First-principles data

When BiO3Sc in Pnma is calculated with r2SCAN meta-GGA, the mean atomic volume is 13.1 A^3/atom. In experiments on BiO3Sc (C2), the volume is 13.73 Å³/atom (diffraction).
We ran r2SCAN meta-GGA on O5Pr4Se in Pm and found that its formation energy from the elements is -3.32 eV per atom.
When Cu2S4Ti in P-3m1 is calculated with r2SCAN meta-GGA (remark: the magnetic order is undecided), the total magnetic moment per atom is 0.08 μB/atom.
When Cl2O2S in Fdd2 is calculated with HSE06 hybrid DFT, the calculated band gap is 5.52 eV.
When Bi2Te in P-3m1 is calculated with r2SCAN, for the best-conducting or the mean polarisation, the energy ħω_pl of the lowest plasma resonance (highest-conductivity or mean polarisation) is 5.45 eV.
We ran r2SCAN meta-GGA on beta-CrK2O4 and found that its mean atomic volume is 16.5 A^3/atom. In the lab, it shows a volume of 16.84 Å³/atom (diffraction).
We ran r2SCAN+rVV10 on AlInNa2Te4 in I-42m and found that its mean atomic volume is 29.8 A^3/atom.
When LiPd7 in Fm-3m is calculated with r2SCAN meta-GGA (remark: the magnetic order is undecided), the maximum local moment m_max is 0.25 μ_B, the saturation magnetic polarisation Js is 0.16 T, the absolute DOS spin polarization at EF is 22 % and the lowest energy among non-FM spin configurations, referenced to FM is 2 meV per magnetic atom.
We ran r2SCAN's bands with HSE06's correction to the gap (with spin-orbit coupling) on Li2O6SnTe in R3 (temperature: 300, carriers: electrons, doping: 19) and found that its calculated electronic band gap Eg with SOC included is 3.83 eV. When Li2O6SnTe (Pnn2) is measured, the band gap is 4.0 eV.
When CaP2Pd2Sr in P-6m2 is calculated with r2SCAN, from the optical spectrum, the plasma frequency of the conduction electrons is 5.11 eV.
When Tl2ReNCl4 in P4mm is calculated with r2SCAN meta-GGA, the total magnetic moment per atom is 0.00 μB/atom.
When AlCl4I in C2/c is calculated with r2SCAN+D4, the calculated minimum vertical gap between the valence and conduction bands is 2.24 eV.
When P2O5 in Fdd2 is calculated with at 0 K, r2SCAN, the maximum clamped Pockels coefficient r^S is 1.52 pm/V, the largest clamped electro-optic figure of merit n³r/ε with ε along the field is 1.11 pm/V and the maximum clamped electro-optic figure of merit n³r is 5.7 pm/V.
We ran HSE06 hybrid DFT on O4Ra2Sn in I4/mmm and found that its formation energy from the elements is -2.27 eV per atom.
We ran r2SCAN with independent particles and G0W0's gap, where absorption reaches 1 per μm on AlIO3Ti in R-3 (remark: by direct transitions alone, 0.11 eV above the indirect gap) and found that its absorption onset (α = 1 μm⁻¹) is 3.46 eV.
We ran DFT (PBEsol) on Al2Ga2Li in I4/mmm and found that its intrinsic resistivity at 300 K is 11.4 uOhm cm.
We ran r2SCAN+rVV10 on BaHI in P4/nmm and found that its pressure derivative of the average refractive index (dn/dP) is 25.46 10⁻³ per GPa, its largest stress-optical coefficient is 9.66 per TPa, its largest longitudinal-mode acousto-optic figure of merit is 34.23 10⁻¹⁵ s³/kg and its maximum Brillouin figure of merit n⁷p²/(ρv) is 340 10⁻⁹ m² s/kg.
When AgInS2 in R-3m is calculated with HSE06 hybrid DFT, the calculated band gap is 0.86 eV. Experiment gives AgInS2 (chalcopyrite, I-42d) a band gap of 1.9 eV (298 K, low-temperature form).
We ran GW (G0W0@r2SCAN) on NaLiTe in P4/nmm (start: r²SCAN) and found that its calculated band gap is 4.16 eV.
When CKNO in R-3m is calculated with r2SCAN meta-GGA, the formation energy from the elements is -1.06 eV per atom.
We ran r2SCAN+U, averaged at 300 K on NiO2Sr in Fd-3m and found that its average effective mass of holes is 1.82 m_e.
We ran r2SCAN meta-GGA on CsF7Xe in P2_13 and found that its largest squared coupling factor of the longitudinal thickness mode is 0.4 %, its largest d33 over all crystal orientations is 5.3 pC/N, its maximum longitudinal piezoelectric stress coefficient is 0.08 C/m², its maximum effective transverse piezoelectric coefficient e31,f is 0.08 C/m², its g33,max is 89.9 mV m/N and its largest ratio of the squared effective piezoelectric coefficient e31,f to the absolute permittivity is 0.1 GPa.
When IPtTe in Pmmn is calculated with r2SCAN+rVV10, for the best-conducting or the mean polarisation, the energy ħω_pl of the lowest plasma resonance (highest-conductivity or mean polarisation) is 18.10 eV.
We ran HSE06 hybrid DFT on Cd2SiO4 in Fd-3m and found that its mean atomic volume is 11.7 A^3/atom.